Computed values

Cl substituting for O (4-fold site) in ZnVO3 (Cmcm) (1 in 18) was studied in AM05+U, where its total spin moment per cell equals 6.999 μB and its maximum local spin moment equals 1.604 μB. Within r2SCAN, the neutral V_In defect in tetragonal InPd2Th2 (P4/mbm, no. 127) (30-atom cell) is found to have an electronic DOS in a window of about ±0.4 eV centered on the Fermi energy of 0.696 states/eV per atom. Measurements on undoped MgWO4 (wolframite, monoclinic, P2/c) find a band gap of 4.06 eV. Within HSE06, the Cu_Mg defect in wolframite-type magnesium wolframate (P2/c, no. 13) (25% Cu) is found to have a calculated largest eigenvalue gap in the neighborhood of the Fermi level of 3.132 eV, a calculated E_gap (HOMO-LUMO) of 3.132 eV, a total spin moment per cell of 1 μB and a maximum local spin moment of 0.810 μB. Y2IrPd3Ga4 (P-4m2) was studied in HSE06, where its electronic DOS in a window of about ±0.4 eV centered on the Fermi energy equals 0.449 states/eV per atom.